Computed values

Compound, Space group, System, Theory, Remark, Result, lab value
AlBiSe, No. 11, "ε_[010] = -2.4%, uniaxial", LDA, -, lowest optical phonon at the zone centre (negative if imaginary) 47.34 cm⁻¹, -
Cr2FePd2, No. 63, -, PBEsol+SOC, -, magnetic moment 0.65 μB per atom, -
MgHg3SSe2Te, Cm, -, HSE06, -, volume 29.2 Å³ per atom, -
ordered SbIn0.5Ga0.5S3, No. 146, -, r²SCAN, -, mean electronic relative permittivity 9.610; long-wavelength refractive index (mean over directions) 3.100, -
Cs3ClBr2, P-3m1, -, RPA@r2SCAN, -, formation energy -2.18 eV per atom, -
chalcopyrite CuGaS2, -, -, PBEsol, without LO-TO splitting, highest zone-center phonon 356 cm⁻¹, "highest zone-centre phonon = 372 cm⁻¹ (chalcopyrite, Raman spectroscopy)"
fluorite-type PtAl2, No. 225, shear strain of +1.12% between the [001] and [110] directions, PET-MAD-S 1.6 (machine-learned potential), -, lowest optical phonon at the zone centre (negative if imaginary) 230.0 cm⁻¹, -
AgCu2Sn, No. 119, -, OFR2, doubtful: it includes the strain energy of another functional's geometry, formation energy 0.11 eV per atom, -